DFT results

Task: estimate the DFT (LDA) result for ScNaS2O8 (#164).
Answer: formation energy -2.3 eV per atom

Task: estimate the HSEsol result for zinc blende ZnSe (+3.6% shear strain between [110] and [001]).
Answer: calculated smallest direct gap 2.160 eV
Experimentally, unstrained ZnSe (cubic, F-43m) has a band gap of 2.67 eV (300 K).

Q: What does DFT-r2SCAN give for GaSrB2S3O3 (#1)?
A: The volume is 15 Å³ per atom.

Q: What does mBJ give for SnSi3O8 (#65) (on the lattice of GeSi3O8)?
A: The calculated smallest direct gap is 6.099 eV.

Task: estimate the DFT-PBEsol result for Sr4GeTe5 (I4/mmm).
Answer: hole mass (harmonic mean over directions) 0.384 m_e, shear modulus (Hill average) 22.54 GPa, Young's modulus (Hill average) 56.41 GPa, elastic constant C11 68.01 GPa and elastic constant C12 36.33 GPa

Task: estimate the DFT-PBEsol result for InGa5PBi5 (#156).
Answer: formation energy 0.1 eV per atom

Task: estimate the DFT-PBEsol result for BaSrPdGa (R3m) (at 2 GPa) (remark: without LO-TO splitting).
Answer: highest zone-center phonon 197 cm⁻¹

Q: What does DFT-PBEsol give for orthorhombic lanthanum orthotantalate (remark: without LO-TO splitting)?
A: The highest zone-center phonon is 817 cm⁻¹.
In the lab, LaTaO4 (P21/c) shows a highest zone-centre phonon of 832 cm⁻¹ (polycrystal, 97.5% dense, infrared reflectivity fit).

Q: What does PET-MAD-S 1.6+D3(BJ) (machine-learned potential) give for Be2MgF6 (#162)?
A: The elastic constant C44 is 77.53 GPa, the Poisson's ratio (Hill average) is 0.268, the longitudinal speed of sound in a polycrystal is 8.161 km/s, the transverse speed of sound in a polycrystal is 4.597 km/s and the elastic Debye temperature is 751.1 K.

Q: What does DFT-PBEsol give for indium monochloride (InCl) (#63) (+1.5% biaxial strain in the (001) plane)?
A: The energy relative to the unstrained cell is 0.717 meV/atom and the mean in-plane stress, positive in tension is 0.270 GPa.

Q: What does DFT-r2SCAN give for NiNbSi (#139)?
A: The density is 7.385 g/cm³, the mean distance to the nearest neighbour is 2.427 Å, the lattice constant a is 3.563 Å, the lattice constant c is 12.73 Å and the mean distance from the Nb site to its 9 nearest neighbours is 2.725 Å.

Q: What does DFT-HSE06 give for Zn2Pt3Sb (#164) (on the lattice of Rh3Zn2Sb)?
A: The calculated band gap is 0.0 eV.

Task: estimate the DFT-PBEsol result for Pd4NbMo (#47).
Answer: bulk modulus 236 GPa

Q: What does DFT-r2SCAN give for PbIn2I5Cl (#1)?
A: The bulk modulus is 10 GPa.

Q: What does DFT-r2SCAN give for CdO (Pm-3n)?
A: The Poisson's ratio (Hill average) is 0.429, the longitudinal speed of sound in a polycrystal is 4.443 km/s, the transverse speed of sound in a polycrystal is 1.569 km/s and the elastic Debye temperature is 194.6 K.
In experiments on CdO (Fm-3m), the Debye temperature is 450 K.

Q: What does DFT-r2SCAN give for Pb2Cs2I2Cl3Br (#38) (+1.8% shear strain between [100] and [001])?
A: The calculated smallest direct gap is 2.098 eV.